First-principles data

| compound | symmetry | expt. | method | vibrationally corrected r²SCAN volume at room temperature [Å^3/atom] |
|---|---|---|---|---|
| Zr2TcCo | Fm-3m | - | r2SCAN, at 300 K with vibrations | 17.20 |
| MgRu2P | Cmcm | - | r2SCAN, at 300 K with vibrations | 14.43 |
| CaDyScSe4 | P2/m | - | r2SCAN, at 300 K with vibrations | 27.59 |
| chalcopyrite silver aluminum telluride | - | volume 29.31 Å³/atom (diffraction) | r2SCAN+rVV10, at 300 K with vibrations | 30.46 |
| Co7NiSi16 | Fm-3m | - | r2SCAN, at 300 K with vibrations | 12.68 |
| WNi6Al | P4/mmm | - | r2SCAN, at 300 K with vibrations | 11.41 |
| CrB-type PrNi | - | volume 22.06 Å³/atom (diffraction) | r2SCAN, at 300 K with vibrations | 22.55 |
| LuScO2 | R-3m | - | r2SCAN, at 300 K with vibrations | 16.00 |
| zinc-blende AlP | F-43m | - | r2SCAN, at 300 K with vibrations | 20.69 |
| Fe5GaGe2 | I4/mmm | - | r2SCAN, at 300 K with vibrations | 13.03 |
| Y2Zn15Ga2 | R-3m | - | r2SCAN, at 300 K with vibrations | 15.95 |
| Y5ZrN6 | C2/m | - | r2SCAN, at 300 K with vibrations | 14.23 |